Calculated properties

When GeCOF6 [P1] is calculated with rev-vdW-DF2, the average volume per atom is 15.3 A^3/atom. We ran r²SCAN on CaNi3O6 [Cmmm, no. 65] and found that its average volume per atom is 9.7 A^3/atom. When Rb8Ge4Sb4O3S13I4 [P1, no. 1] is calculated with r2SCAN+rVV10, the average volume per atom is 30.0 A^3/atom. We ran r2SCAN+rVV10 on ZnAlAsSe [P-3m1, no. 164] and found that its average volume per atom is 23.1 A^3/atom. When Cd3SeS2 [P-3m1, no. 164] is calculated with r2SCAN+rVV10, the average volume per atom is 20.9 A^3/atom. When Li2Ga3N3H2 [R3m] is calculated with HSE, the average volume per atom is 10.6 A^3/atom. We ran HSE on TlGaP2 [I-42d, no. 122] and found that its average volume per atom is 23.5 A^3/atom. We ran r²SCAN on Ba4YBi2NbO12 [P2/m, no. 10] and found that its average volume per atom is 15.8 A^3/atom. We ran r²SCAN on HgHfF6 [R-3, no. 148] and found that its average volume per atom is 16.2 A^3/atom. We ran r2SCAN+rVV10 on CsInSb4 [C2, no. 5] and found that its average volume per atom is 40.2 A^3/atom. In experiments on SnSe (Fm-3m), the volume is 27.27 Å³/atom (diffraction). We ran r²SCAN on alpha-SnSe [Pnma] and found that its average volume per atom is 28.3 A^3/atom. We ran r2SCAN+rVV10 on Cs3(P2O2F10)(PF6) [P-1, no. 2] and found that its average volume per atom is 15.1 A^3/atom. When Ac2Rh3PdGe4 [P-4m2] is calculated with r²SCAN, the average volume per atom is 20.0 A^3/atom. We ran r²SCAN on Ba5La19Bi3S29 [P1, no. 1] and found that its average volume per atom is 26.2 A^3/atom. Experimentally, AlO(OH) (Pmn21) has a volume of 7.05 Å³/atom (diffraction). When AlO(OH) [Pmn21] is calculated with r²SCAN, the average volume per atom is 7.0 A^3/atom. We ran HSE on ordered Ga0.2Al0.8N [P3m1, no. 156] and found that its average volume per atom is 10.6 A^3/atom. When Lu2Cu6In3GaO12 [P-31m, no. 162] is calculated with r2SCAN+U, the average volume per atom is 13.5 A^3/atom. When Li3CaY12O12N4 [Im-3m, no. 229] is calculated with r²SCAN, the average volume per atom is 13.4 A^3/atom. As measured, HfGeTe4 (Cmc21) has a volume of 29.03 Å³/atom (290 K, diffraction). When HfGeTe4 [Pm, no. 6] is calculated with rev-vdW-DF2, the average volume per atom is 31.4 A^3/atom. We ran r²SCAN on ScMgB4 [P6/mmm, no. 191] and found that its average volume per atom is 9.8 A^3/atom. We ran HSE on NaCu2SiS2F3 [P-4] and found that its average volume per atom is 20.1 A^3/atom. As measured, Al2SiO5 (Pnnm) has a volume of 10.70 Å³/atom (298 K, diffraction). When Al2SiO5 [Pnnm] is calculated with r²SCAN, the average volume per atom is 10.7 A^3/atom. When GaNbO4 (C2) is measured, the volume is 12.59 Å³/atom (diffraction). We ran HSE on wolframite-type GaNbO4 and found that its average volume per atom is 10.6 A^3/atom. We ran r2SCAN+rVV10 on Pb4Bi3 [P63/m, no. 176] and found that its average volume per atom is 30.7 A^3/atom. We ran optB86b-vdW on ordered Ge0.75Si0.25S2 [I-4, no. 82] and found that its average volume per atom is 23.5 A^3/atom. When WRuOs [Cmcm, no. 63] (spin polarization neglected) is calculated with r²SCAN, the average volume per atom is 14.5 A^3/atom. We ran r²SCAN on Cu2PtSc3O6 [P-3m1, no. 164] and found that its average volume per atom is 12.8 A^3/atom. We ran r²SCAN on SmPd5Au4 [Cmmm, no. 65] and found that its average volume per atom is 17.1 A^3/atom. When CuZnSe2 [P3m1] is calculated with r²SCAN, the average volume per atom is 21.4 A^3/atom. When Ag4AsSe4Cl [I-4, no. 82] is calculated with r²SCAN, the average volume per atom is 24.5 A^3/atom. We ran r²SCAN on MgZnTi2O6 [R3, no. 146] and found that its average volume per atom is 10.3 A^3/atom. We ran r²SCAN on TaO2Br [Cmcm, no. 63] and found that its average volume per atom is 19.7 A^3/atom.